Simulation summary

Q: What does DFT-HSE06 give for NbNi2Sn [Fm-3m]?
A: The calculated band gap E_g is 0.0 eV.
Experimentally, it has a band gap of 0 eV (a metal, no gap).

Task: estimate the PET-OMAD-S (machine-learned potential) result for Ta5NbC6 [P-62m].
Answer: atomic volume 12 Å3/atom

Task: estimate the MACE-MPA-0 (machine-learned potential) result for InAl2NP2 [I-4m2] (-1.5% uniaxial strain along [001]).
Answer: atomic volume 18 Å3/atom

Q: What does DFT-r2SCAN give for BaAu2Te2 [I4/mmm]?
A: The atomic volume is 29 Å3/atom.